ordered ZnSe0.5Te0.5 (I-42m) | GGA-PBEsol | average volume per atom: 25 A^3/atom
ordered ZnAl0.75In0.25NO (P1) | r²SCAN | average volume per atom: 12 A^3/atom
MoPd5 (P-62m) | PET-OMAD-S (machine-learned potential) | average volume per atom: 15 A^3/atom
Sr2TiRuO6 (P4/mmm) | HSE (remark: doubtful: a missing or small moment may come from starting with too little spin, or none) | average volume per atom: 12 A^3/atom
tetragonal potassium tetrahydridoborate | GGA-PBEsol | average volume per atom: 11 A^3/atom; vs measured: volume = 12.01 Å³/atom (diffraction)
LaIn3Bi2 (C2/c) | GGA-PBEsol | average volume per atom: 28 A^3/atom
V2TiGa2 (P4/mbm) | GGA-PBEsol | average volume per atom: 14 A^3/atom
TiTaSe4 (P-1) | r²SCAN+rVV10 | average volume per atom: 22 A^3/atom
YAuAl (Pnma) | GGA-PBEsol | average volume per atom: 20 A^3/atom
La2CoRh3Pt6 (C2/m) | HSE (remark: not the ground state; doubtful) | average volume per atom: 18 A^3/atom
Ti2PtS4Se2 (Cm) | HSE06+D3 | average volume per atom: 20 A^3/atom
AcOCl (actinium oxychloride) (P4/nmm) | HSE | average volume per atom: 21 A^3/atom; vs measured: volume = 21.31 Å³/atom (diffraction)